Calculated properties

r²SCAN predicts that RuB2-type osmium diboride has a volume of 9 Å³/atom. Experimentally, OsB2 (Pmmn) has a volume of 9.14 Å³/atom (diffraction).
PBE0 predicts that 2H-tungsten(IV) telluride (P63/mmc) (-4.5% biaxial (0001) strain at constant perpendicular cell length) has a computed band gap of 1.6 eV. Measurements on WTe2 (Pmn21) find a band gap of 0.07 eV (nanostructure, 1 layer, micro-focus laser ARPES at 30-40 K).
revPBE gives InGaAlAs3 (P3m1) (remark: doubtful: it includes the strain energy of another functional's geometry) a formation energy of -0.3 eV/atom.
PBE+D3 gives Ba2CdSnH8 (P4mm) (remark: doubtful: it includes the strain energy of another functional's geometry) a formation energy of -0.1 eV/atom.
GGA-PBE predicts that BNT (NaBiTi2O6) (P4mm) has a volume of 13 Å³/atom.
HSE06@PBE predicts that HgAl2S4 (I-4) has a computed band gap of 3.1 eV.
MACE-MPA-0 (machine-learned potential) gives MnFePd3Ni3 (Amm2) a formation energy of -0.1 eV/atom.
EAM (force field) predicts that Au (Fm-3m) (+1.6% uniaxial strain along [001]) has an energy relative to the unstrained cell of 0.765 meV/atom and a uniaxial stress, positive in tension of 1.007 GPa.
HSE06@PBE gives SnGe3Si2N8 (Pm) (+1.5% uniaxial deformation along [100]) a computed smallest direct gap of 3.314 eV.
PBE+D3(BJ) gives VPt3S8 (P2/m) a mean distance from the S site to its 3 nearest neighbours of 2.389 Å.
PET-OMAD-S (machine-learned potential) predicts that YScIn2N4 (P4/mmm) has a bulk modulus of 168 GPa.
GGA-PBE gives AgAl3 (Pm-3m) a density of states within about 0.2 eV of the Fermi level of 0.348 states/eV per atom, a mean Fermi velocity of 12.94 10⁵ m/s, a Drude plasma energy (mean over directions) of 10.27 eV and a resistivity times mean free path, ρλ (mean over directions) of 6.700 10⁻¹⁶ Ω m².